Simulation summary

| Formula | Space group | Case | Functional | Remark | Result | experimental value |
|---|---|---|---|---|---|---|
| Sc2Cr2CSi2 | #12 | P = 4 GPa | MACE-MPA-0 (machine-learned potential) | - | volume 14.0 Å³ per atom | - |
| α-V2O5 | - | [001], [010] shear strain component = +4.5% | AM05 | - | computed smallest direct gap 1.943 eV | unstrained V2O5 (Pmmn): smallest direct gap = 2.3 eV (powder, diffuse reflectance) |
| CS2 | P42/mnm | at 1 GPa | LDA | without LO-TO splitting | top optical phonon 1525 cm⁻¹ | CS2 (Cmce) at ambient pressure: highest zone-centre phonon = 1530 cm⁻¹ (ATR infrared) |
| GaAl6NAs6 | #8 | -2.4% strain applied along the [100] axis | MACE-MPA-0 (machine-learned potential) | - | energy relative to the unstrained cell 2.071 meV/atom; uniaxial stress, positive in tension -1.264 GPa | - |